Calculated properties

tetragonal Co2Si2Ta (I4/mmm, #139), (100) biaxial strain, ε = -1.2%
functional: r²SCAN
volume: 12 A^3/atom

Pd7Sn3 (C2/m), +3% biaxial strain in the (001) plane
functional: PET-OMat-S (machine-learned potential)
volume: 17 A^3/atom

Pd5Li (Cmmm)
functional: PET-OMat-S (machine-learned potential)
volume: 15 A^3/atom

monoclinic La5O12Pb2 (C2/m, #12)
functional: r2SCAN+rVV10
density of electronic states g(E) within roughly 0.4 eV on either side of the Fermi level: 0.941 states/eV per atom

PbHg3STe3 (Pmm2)
functional: GGA-PBEsol
remark: doubtful
electron effective mass: 0.29 mₑ

orthorhombic Co4RuSi5 (Cmmm, #65)
functional: r²SCAN
remark: doubtful: it includes the strain energy of another functional's geometry
E_form: -0.3 eV atom⁻¹

monoclinic Mo3SSe7Ti (Pm, #6)
functional: vdW-DF-C09
density of electronic states g(E) within roughly 0.4 eV on either side of the Fermi level: 0.382 states/eV per atom

trigonal Ca2CrI6 (P-31m, #162), at a pressure of 1 GPa
functional: PBEsol+SOC
density of electronic states g(E) within roughly 0.2 eV on either side of the Fermi level: 0.511 states/eV per atom
maximum spin magnetic moment on a single atom: 3.666 μB
maximum absolute m_orb over all atomic sites: 0.039 μB

orthorhombic CrPt14V (Imm2, #44)
functional: r²SCAN
E_form: -0.2 eV atom⁻¹

3R-TaSe2 (R3m)
functional: rev-vdW-DF2
volume: 22 A^3/atom
experimental value: TaSe2 (P63/mmc): volume = 21.67 Å³/atom (diffraction)

tetragonal AuFe2Ru9 (P4/mmm, #123)
functional: SCAN
remark: doubtful: it includes the strain energy of another functional's geometry
E_form: 0.2 eV atom⁻¹

orthorhombic AlHf2Nb (Cmcm, #63), uniaxial [001] strain of -1%
functional: HSE
density of electronic states g(E) within roughly 0.2 eV on either side of the Fermi level: 0.572 states/eV per atom
E_strain: 1.221 meV atom⁻¹
applied uniaxial stress (σ > 0 for tension): -1.880 GPa

CO2-III (Cmce)
functional: HISS
calculated band gap: 9.3 eV

orthorhombic Ir3PdSc4 (Cmmm, #65)
functional: GGA-PBEsol
volume: 16 A^3/atom

hexagonal FeS (iron(II) sulfide) (P-6m2, #187), at a pressure of 3 GPa
functional: r²SCAN
remark: not the ground state; doubtful
volume: 15 A^3/atom
experimental value: FeS (P-62c) at ambient pressure: volume = 15.08 Å³/atom (294 K, diffraction)

rhombohedral As3GaIn3N (R3m, #160)
functional: r²SCAN
calculated band gap: 0.0 eV

orthorhombic AlMnPt2 (Cmmm, #65)
functional: r²SCAN
remark: not the ground state
νH: 0.309
polycrystalline longitudinal sound velocity: 4.774 km s⁻¹
transverse wave speed cT in a polycrystalline solid: 2.508 km s⁻¹
ΘD (elastic): 341.7 K

V2Pd (Fmmm)
functional: r²SCAN
volume: 14 A^3/atom

Cu2SnTe3 (Cc)
functional: PET-OMat-S (machine-learned potential)
volume: 29 A^3/atom

triclinic C4H6N4O3Se2 (P-1, #2)
functional: r2SCAN+D3(BJ)
volume: 11 A^3/atom

CoCu8 (I4/mmm)
functional: OFR2
density of electronic states g(E) within roughly 0.2 eV on either side of the Fermi level: 0.403 states/eV per atom
spin polarization near the Fermi level: -24.21 %
maximum spin magnetic moment on a single atom: 1.559 μB

orthorhombic Al2IrRh3W2 (Cmcm, #63)
functional: HSE
density of electronic states g(E) within roughly 0.4 eV on either side of the Fermi level: 0.223 states/eV per atom

rocksaline MgN2W
functional: r²SCAN
electron effective mass: 0.48 mₑ

monoclinic AgNbS3 (P2_1/m, #11)
functional: r2SCAN+D3(BJ)
density: 5.024 g/cm3
average nearest-neighbour interatomic distance: 2.455 angstrom
unit cell dimension a: 7.610 angstrom
b lattice parameter: 3.296 angstrom
unit-cell parameter c: 8.030 angstrom
lattice parameter β (conventional cell): 102.9 °